When monoclinic K2HOCl (space group P21/m) is calculated with r2SCAN, the ε(0) is 5.8.

We ran PBEsol on trigonal GeZr2C3 (space group P3m1) (remark: doubtful) and found that its ε(0) is 24.6.

When orthorhombic CaMg2CdO4 (space group Cmmm) is calculated with r2SCAN, the ε(0) is 36.4.

We ran r2SCAN on tetragonal ordered Hg0.2Zn0.8S (space group I-4) (-0.8% biaxial strain in the (001) plane) and found that its ε(0) is 10.2.

We ran PBEsol on ZnSiO3 (space group R3c) and found that its ε(0) is 24.3.

We ran PBEsol on tetragonal BeCdSn2P4 (space group I-4) (remark: doubtful) and found that its ε(0) is 14.5.

When orthorhombic Mg2ZnCd2O5 (space group Imm2) is calculated with PBEsol (remark: doubtful), the ε(0) is 9.3.

When InPO4 (space group F-43m) is calculated with LDA, the ε(0) is 3.9.

When IrSbP (space group P21/c) (-3% biaxial strain in the (001) plane) is calculated with PBEsol (remark: doubtful), the ε(0) is 26.4.

We ran PBEsol on rhombohedral ordered Mg0.75Zn0.25S (space group R-3m) and found that its ε(0) is 21.9.

When rhombohedral La2YScO6 (space group R3) is calculated with r2SCAN, the ε(0) is 20.9.

We ran PBEsol on Sr2Hf3O8 (space group C2/m) (at 3 GPa) and found that its ε(0) is 14.2.

Experiment gives unstrained Sr3Ti2O7 (Ruddlesden-Popper n=2, I4/mmm) a static permittivity of 57.9 (ceramic, 300 K, dielectric measurement). When Ruddlesden–Popper Sr3Ti2O7 (-0.8% biaxial strain in the (001) plane) is calculated with r2SCAN, the ε(0) is 75.5.

When trigonal Cs2PdF6 (space group P-3m1) is calculated with PBEsol, the ε(0) is 7.0.

When tetragonal ZnBeSe2 (space group I-42d) (+4.5% shear strain between [110] and [001]) is calculated with PBEsol, the ε(0) is 9.2.

When orthorhombic Cs2TaNbO6 (space group Imm2) is calculated with PBEsol (remark: doubtful: it relaxed to a cell whose proportions differ from the given one's by over 8%), the ε(0) is 8.4.

When orthorhombic ZnSiPAs (space group I212121) is calculated with PBEsol (remark: doubtful), the ε(0) is 13.4.

We ran r2SCAN on tetragonal Ca2ZnO2ClBr (space group I4mm) and found that its ε(0) is 13.7.

We ran PBEsol on tetragonal Rb2CaCdAs2 (space group P-4m2) (remark: doubtful) and found that its ε(0) is 13.5.

When monoclinic CsLi2Cl2I (space group P21/m) is calculated with r2SCAN, the ε(0) is 6.0.

We ran PBEsol on orthorhombic zirconium orthogermanate (space group Cmmm) (+1.5% biaxial strain in the (001) plane) and found that its ε(0) is 26.6.

We ran PBEsol on hexagonal ScGaCO (space group P63mc) and found that its ε(0) is 22.9.

We ran PBEsol on Y2ScInN4 (space group Pmm2) (remark: doubtful) and found that its ε(0) is 89.3.

We ran r2SCAN on cubic NaYRuH6 (space group F-43m) (-0.8% biaxial strain in the (111) plane) and found that its ε(0) is 11.6.

When orthorhombic CsHO (space group Cmc21) is calculated with r2SCAN, the ε(0) is 11.6.

We ran PBEsol on monoclinic KAgAu2Se2 (space group C2/m) and found that its ε(0) is 12.0.

We ran PBEsol on orthorhombic ZnAgAsO4 (space group Cmcm) (remark: doubtful) and found that its ε(0) is 24.3.

In experiments on unstrained ZnGa2O4 (spinel, Fd-3m), the static permittivity is 9.8 (ceramic). When spinel zinc gallium oxide (space group Fd-3m) (-1% uniaxial strain along [111]) is calculated with r²SCAN+D3(BJ)-ATM, the ε(0) is 10.3.

Experimentally, CdGa2Se4 (I-4) has a static permittivity of 9.7 (in the basal plane). We ran r2SCAN on tetragonal cadmium selenogallate (space group P-42m) and found that its ε(0) is 10.1.

We ran r2SCAN on CuNbO3 (space group C2/m) (remark: doubtful) and found that its ε(0) is 18.3.

When cubic NaCaAlH6 (space group F-43m) is calculated with r2SCAN, the ε(0) is 15.6.

When tetragonal LiNaMoO4 (space group I-4) is calculated with PBEsol, the ε(0) is 4.8.